Calculated properties

1. As4N3F3 in C2/m: SevenNet-0 (machine-learned potential) volume per atom 13.6 Å³/atom
2. PdCo3 in R-3m, -0.75% biaxial strain in the (0001) plane: PBE volume per atom 12.0 Å³/atom
3. Zn2SnGeO6 in R3, -1% uniaxial strain along [0001]: rigid-ion Morse (force field) volume per atom 10.4 Å³/atom
4. Al₃Co₂CuW₂ in Pmmm, no. 47: PET-MAD-S 1.6 (machine-learned potential) volume per atom 13.2 Å³/atom
5. AuCoSe₄ in P2₁/c, no. 14, -1% biaxial strain in the (001) plane: PBE volume per atom 19.5 Å³/atom
6. CdIn₄O₈Zn in F4̄3m, no. 216: BLYP volume per atom 14.6 Å³/atom
7. rock-salt SrO in Fm-3m, +1% uniaxial strain along [001]: PBEsol volume per atom 17.0 Å³/atom; vs lab value: unstrained SrO (Fm-3m): volume = 17.18 Å³/atom (diffraction)
8. La2SnN2S2 in P-6m2, at 2 GPa: PBEsol volume per atom 19.6 Å³/atom
9. CSi₉ in R3m, no. 160: MACE-MPA-0 (machine-learned potential) volume per atom 18.5 Å³/atom
10. Rb2Fe3ZrF12 in C2/m: PBE+U volume per atom 18.0 Å³/atom
11. 1T-HfSe₂: rVV10 volume per atom 25.8 Å³/atom
12. ordered Hf₀.₅Ti₀.₅N in P4/mmm, no. 123, +2% biaxial strain in the (001) plane: revPBE volume per atom 11.3 Å³/atom
13. Li₂NbO₆Ta in R3̄, no. 148: PBEsol volume per atom 10.6 Å³/atom
14. Cu₂GeTe₄Zn in I4̄, no. 82, +0.8% biaxial strain in the (001) plane: r²SCAN volume per atom 27.4 Å³/atom
15. CoMnP in P6̄2m, no. 189: PBE volume per atom 11.3 Å³/atom; vs lab value: CoMnP (Pnma): volume = 11.68 Å³/atom (diffraction)
16. MoP in Fm-3m: vdW-DF-cx volume per atom 14.9 Å³/atom; vs lab value: MoP (P-6m2): volume = 14.35 Å³/atom (diffraction)
17. Ag₃CuNi₂Sn₂ in P4̄m2, no. 115: SevenNet-0 (machine-learned potential) volume per atom 16.2 Å³/atom
18. Mg2ZnO3 in P-3m1, -3.6% uniaxial strain along [0001]: r²SCAN volume per atom 9.2 Å³/atom
19. O₃Sc₂ in R3̄m, no. 166: PBEsol volume per atom 21.4 Å³/atom; vs lab value: O3Sc2 (Ia-3): volume = 11.92 Å³/atom (diffraction)
20. ZrTaGe2 in Pmm2, -1.6% uniaxial strain along [010]: PET-OMAD-S (machine-learned potential) volume per atom 17.6 Å³/atom
21. ordered PtSi₀.₂₅Ge₀.₇₅ in Pm, no. 6, +1% biaxial strain in the (100) plane: PBEsol volume per atom 16.0 Å³/atom
22. Al₂AsGa₂P₃ in Pm, no. 6, at 2 GPa: PET-MAD-S 1.6 (machine-learned potential) volume per atom 20.5 Å³/atom
23. O₂P in Fm3̄m, no. 225: SCAN volume per atom 8.7 Å³/atom
24. AlCl₂NbP₂ in P2/m, no. 10: PBE+D3(BJ) volume per atom 19.0 Å³/atom
25. WMo2Si6 in C222: PBEsol volume per atom 13.2 Å³/atom
26. 2H-Si₀.₅Ge₀.₅: MACE-MPA-0 (machine-learned potential) volume per atom 21.9 Å³/atom
27. Si₂Ta₂TiZr in Amm2, no. 38, at 3 GPa: r²SCAN volume per atom 16.6 Å³/atom
28. Pb3O4 in P42/mbc, +1% uniaxial strain along [100]: PET-OMAD-S (machine-learned potential) volume per atom 18.8 Å³/atom; vs lab value: unstrained Pb3O4 (P42/mbc): volume = 18.20 Å³/atom (293 K, diffraction)
29. fergusonite YNbO4 in C2/c: MACE-MPA-0 (machine-learned potential) volume per atom 12.9 Å³/atom; vs lab value: volume = 12.22 Å³/atom (diffraction)
30. HfN₂Nb in Cm, no. 8, +2% biaxial strain in the (001) plane: r²SCAN volume per atom 11.4 Å³/atom
31. PbS₂Zn in P6̄m2, no. 187: rev-vdW-DF2 volume per atom 27.7 Å³/atom
32. ordered GaTe₀.₅Se₀.₅ in R3m, no. 160: LDA volume per atom 26.5 Å³/atom